DFT results

- TiRh5Ga4 [P4/mmm]: r2SCAN heat of formation -0.76 eV atom⁻¹
- Ir2Ni3Rh4 [C2/m, No. 12]: r2SCAN heat of formation 0.02 eV atom⁻¹
- Au3Bi2Sn2 [C2/m, No. 12]: r²SCAN+rVV10 heat of formation -0.05 eV atom⁻¹
- Cl4Np [I4_1/amd, No. 141]: r²SCAN+U heat of formation -2.05 eV atom⁻¹ [measured: formation enthalpy = -992 kJ/mol, or -2.06 eV/atom (tetragonal, 298 K)]
- FePt3 [Pmmm, No. 47]: r2SCAN heat of formation -0.22 eV atom⁻¹ [measured: FePt3 (Pm-3m): formation enthalpy = -82.78 kJ/mol (high-temperature direct synthesis calorimetry)]
- Ba3GaO [Pm-3m, No. 221]: r²SCAN+rVV10 heat of formation -1.33 eV atom⁻¹
- Pu5Pb3 [I4/mcm]: r2SCAN heat of formation -0.45 eV atom⁻¹
- Co5Fe3 [Amm2, No. 38]: r2SCAN heat of formation -0.11 eV atom⁻¹
- AlSe2Ta4Te6 [Imm2, No. 44]: r²SCAN+rVV10 heat of formation -0.58 eV atom⁻¹
- Ba3Ga4Sn4 [Immm, No. 71]: r2SCAN heat of formation -0.55 eV atom⁻¹
- Au2Nb5 [I4/mmm, No. 139]: r2SCAN heat of formation -0.12 eV atom⁻¹
- Al4O3Zr9 [P6_3/mmc, No. 194]: r2SCAN heat of formation -1.38 eV atom⁻¹